DFT results

TlNbS<sub>3</sub> [Cmc2<sub>1</sub>, No. 36] by r2SCAN meta-GGA → enthalpy of formation -0.9 eV per atom
double perovskite La<sub>2</sub>CoFeO<sub>6</sub> [R-3, No. 148] by DFT (PBE) → density 6.98 g cm⁻³, energy above the convex hull of competing phases -7 meV/atom, atomization energy per atom 6.04 eV per atom
Na<sub>2</sub>O<sub>2</sub> [Immm, No. 71] by r2SCAN meta-GGA → K<sub>0</sub> 52 GPa
Rb<sub>2</sub>Ti<sub>2</sub>O<sub>5</sub> [C2/m, No. 12] by r2SCAN+rVV10 → K<sub>0</sub> 70 GPa
LiBeB2C2 [P63/mmc] by r2SCAN meta-GGA → mean atomic volume 7 Å³ per atom
CuCN [P6<sub>3</sub>mc, No. 186] by HSE06 hybrid DFT → enthalpy of formation 0.5 eV per atom [lab value: CuCN (phase not stated): formation enthalpy 0.332 eV/atom (298 K)]
TiSe<sub>2</sub> [P-3m1, No. 164] by DFT (PBE) → magnetization M 0.0 μ_B/atom
Tl2PdRuCl6 [Fm-3m] by r2SCAN+rVV10 → density 5.83 g cm⁻³, atomization energy per atom 3.23 eV per atom, electronic DOS g(E<sub>F</sub>) 0.557 per eV per atom
scheelite-type PbWO4 [I41/a] by DFT (PBE) → enthalpy of formation -1.9 eV per atom [lab value: formation enthalpy -1121 kJ/mol (298 K, Kubaschewski's thermochemical tables)]
RbCa(OH)3 [R3] by optB86b-vdW → density 2.86 g cm⁻³
RbB<sub>2</sub>F<sub>7</sub> [C2, No. 5] by DD-r2SCANH with spin-orbit coupling → DD-r2SCANH minimum direct gap minus fundamental gap 0.00 eV
Sr<sub>3</sub>V<sub>2</sub>H<sub>2</sub>O<sub>5</sub> [Immm, No. 71] by r2SCAN fit to orders → spin-wave bandwidth from exchange constants fitted to magnetic orderings 165 meV, Weiss temperature θ from a fit to spin-configuration energies -513 K, magnon velocity v<sub>m</sub> by energy-mapping analysis 73.7 km/s
wurtzite LiBr [P63mc] by r2SCAN+D4 → mean atomic volume 25 Å³ per atom [lab value: LiBr (Fm-3m): volume 20.81 Å³/atom (diffraction)]
HT-TiPtGe by r2SCAN meta-GGA → mean atomic volume 16 Å³ per atom
Ti<sub>2</sub>OsIr [Fm-3m, No. 225], NM calculation by r2SCAN meta-GGA → density 13.51 g cm⁻³, atomization energy per atom 6.98 eV per atom, electronic DOS g(E<sub>F</sub>) 0.87 per eV per atom
Hf2TiO6 [Pca21] by HSE06 hybrid DFT → mean atomic volume 11 Å³ per atom